Simulation summary

crystal  space group  system  functional  calculated band-gap energy [eV]  experiment
triiron silicide (Fe₃Si)  Pm-3m  -  vdW-DF-C09  0.0  Fe3Si (Fm-3m): band gap = 0 eV (metallic, no gap)
ordered Al₀.₅In₀.₅  P4/mmm  -  DFT (PBE)  0.0  -
SrZn₂Sb₂  P-3m1  -  PBEsol+D3(BJ)  0.0  band gap = 0.27 eV (polycrystal, thermal gap from the Seebeck maximum)
magnesium silicon arsenide (MgSiAs₂)  Pna2₁  keeping the MgSiP₂ lattice  DFT (PBEsol)  1.4  unstrained MgSiAs2 (I-42d): band gap = 1.83 eV
HfVCd  I4mm  -  DFT-LDA  0.0  -
cassiterite (stannic oxide)  -  -  HSE06 hybrid DFT  2.3  band gap = 3.7 eV (n-type)
alpha-quartz silicon dioxide  P3₁21  P = 5 GPa  r2SCAN+D3(BJ)  6.8  SiO2 (quartz, P3121) at ambient pressure: band gap = 9.0 eV (approximate)
CsHfBr₃  P6₃/mmc  -  DFT (PBE)  0.0  -
ScTaGe₄  F222  +1.6% strain applied along the [100] axis  DFT (PBE)  0.0  -
Ta₃CN₂  C2/m  -  r2SCAN meta-GGA  0.0  -
ScBi₂FeO₆  R3  biaxial ε_∥ = +2%, (0001) plane  HSE06 hybrid DFT  3.3  -
B-tantalum(V) oxide  -  -  HSE06@PBE  5.0  Ta2O5 (phase not stated): band gap = 4.0 eV (n-type)
Co₃Pd  Imm2  biaxial ε_∥ = -1.2%, (010) plane  DFT (PBEsol)  0.0  -
Cd5Mg2S7  R3m  -  DFT (PBEsol)  1.3  -
aluminium oxide (Al₂O₃)  R3m  -  HSEsol  5.9  Al2O3 (phase not stated): band gap = 8.7 eV (approximate value)
Co₆PdNi  Pm  -  LAK  0.0  -